First-principles data

r2SCAN predicts that BFeRe in #62 has a magnetic moment of 0.00 μB/atom.

r2SCAN predicts that RhSn in #191 has a magnetic moment of 0.00 μB/atom.

HSE06 gives GaLiPtTi in #186 a magnetic moment of 0.00 μB/atom.

r2SCAN gives BH<sub>2</sub>NO in #19 a magnetic moment of 0.00 μB/atom.

r2SCAN gives SrLaAuTe3 in Pnma a magnetic moment of 0.00 μB/atom.

HSE06 predicts that CuSSbTe in #156 has a magnetic moment of 0.00 μB/atom.

r2SCAN predicts that cubic perovskite BaRuO3 in Pm-3m has a magnetic moment of 0.44 μB/atom. When it is measured, the saturation moment per atom is 0.16 μB (3C cubic perovskite).

r2SCAN gives As<sub>2</sub>Ga<sub>3</sub>GeSb in #44 a magnetic moment of 0.00 μB/atom.

HSE06 predicts that Ag<sub>2</sub>BeSiTe<sub>4</sub> in #82 has a magnetic moment of 0.00 μB/atom.

r2SCAN predicts that ZrTi3B8 in P6/mmm has a magnetic moment of 0.00 μB/atom.

r²SCAN+rVV10 gives MgZnSi2P4 in Pc a magnetic moment of 0.00 μB/atom.

HSE06 gives Li8TaNb7O24 in R3 a magnetic moment of 0.00 μB/atom.

r²SCAN+U gives O<sub>5</sub>SiV<sub>2</sub> in #70 a magnetic moment of 0.00 μB/atom.

r²SCAN+rVV10 gives In<sub>4</sub>Tl in #87 a magnetic moment of 0.00 μB/atom.

HSE06+D3 gives Mg<sub>3</sub>S<sub>4</sub>V in #221 a magnetic moment of 0.00 μB/atom.

HSE06 predicts that MgMnO<sub>6</sub>Te in #149 has a magnetic moment of 0.00 μB/atom.

r²SCAN+rVV10 gives ordered BeSe<sub>0.8</sub>S<sub>0.2</sub> in #156 a magnetic moment of 0.00 μB/atom.

r2SCAN gives PdCl2 in P21/c a magnetic moment of 0.00 μB/atom.

r2SCAN gives BaCa2Cd4Zn2P6 in C2/m a magnetic moment of 0.00 μB/atom.

r2SCAN gives Fe<sub>3</sub>Te in #129 (remark: the magnetic order is undecided) a magnetic moment of 2.13 μB/atom.

r2SCAN predicts that HfN<sub>2</sub>O<sub>3</sub>Si<sub>2</sub> in #8 has a magnetic moment of 0.00 μB/atom.

r2SCAN gives Po<sub>2</sub>ScY in #164 a magnetic moment of 0.00 μB/atom.

r²SCAN+U+rVV10 gives CsFe<sub>2</sub>KO<sub>8</sub>Si<sub>2</sub> in #4 a magnetic moment of 0.00 μB/atom.

r2SCAN gives AuGeTe<sub>3</sub>Tl in #124 a magnetic moment of 0.00 μB/atom.